First-principles data

GFN1-xTB (tight binding) gives In7P4As3 (R3m, No. 160) (R3m configuration, 29% heteroatomic pairs) a bulk modulus of 61 GPa.

SevenNet-0 (machine-learned potential) predicts that RuBaF6 (R-3m, No. 166) has a bulk modulus of 45 GPa.

DFT-PBEsol predicts that ω-tungsten diboride has a bulk modulus of 338 GPa. In the lab, WB2 (P63/mmc) shows a bulk modulus of 349 GPa (powder, ultrasonic).

PET-OMat-S (machine-learned potential) predicts that NaInTe (Cmcm) has a bulk modulus of 22 GPa.

EAM (force field) predicts that Ni5PdPtCo (P4/mmm, No. 123) has a bulk modulus of 179 GPa.

DFT-PBEsol gives Ni2Ir3Mo (C2/m, No. 12) a bulk modulus of 316 GPa.

DFT-r2SCAN predicts that ZrSi3C4 (Amm2, No. 38) (in the unit cell of TiSi3C4) has a bulk modulus of 248 GPa.

GFN1-xTB (tight binding) gives MnNb8 (I4/mmm, No. 139) a bulk modulus of 96 GPa.

DFT-PBEsol predicts that TaTi2Cr4Mo (Pmmm) has a bulk modulus of 211 GPa.

DFT-HSE06 predicts that Ag6ZnGa (P4/mmm) has a bulk modulus of 88 GPa.

PET-OMat-S (machine-learned potential) gives Mg3HgS3Te (R3m, No. 160) a bulk modulus of 46 GPa.

EAM (force field) predicts that WAu5 (Cmmm) (remark: doubtful: it relaxed to a cell whose proportions differ from the given one's by over 8%) has a bulk modulus of 160 GPa.

DFT-PBEsol predicts that ZrAg2Cs2Se4 (C222, No. 21) has a bulk modulus of 25 GPa.

DFT-PBEsol gives CoTaSc (P4/nbm, No. 125) a bulk modulus of 143 GPa.

DFT-PBEsol predicts that Sn3Te2Se (R32, No. 155) has a bulk modulus of 44 GPa.

DFT-PBEsol gives Lu3O4At (P4/mmm, No. 123) a bulk modulus of 75 GPa.

DFT-PBEsol gives FeLa (Cmcm, No. 63) (remark: doubtful: it relaxed to a cell whose proportions differ from the given one's by over 8%) a bulk modulus of 47 GPa.

DFT-PBEsol predicts that NiV7 (Im-3m, No. 229) has a bulk modulus of 205 GPa.

PET-OMat-S (machine-learned potential) gives NiCo4 (Immm, No. 71) a bulk modulus of 170 GPa.

MACE-MPA-0 (machine-learned potential) predicts that Nb3Al (Immm, No. 71) has a bulk modulus of 165 GPa. Experiment gives Nb3Al (Pm-3n) a bulk modulus of 177 GPa (powder).

SevenNet-0 (machine-learned potential) predicts that Al3Se3S (R-3m, No. 166) has a bulk modulus of 69 GPa.

EAM (force field) gives NiCo2Fe2 (R3m, No. 160) a bulk modulus of 146 GPa.

PET-OMat-S (machine-learned potential) predicts that Y2TiNb3Ge4 (C222) has a bulk modulus of 116 GPa.

PET-OMat-S+D3(BJ) (machine-learned potential) gives MgCu2SnTe4 (I-42m) a bulk modulus of 49 GPa.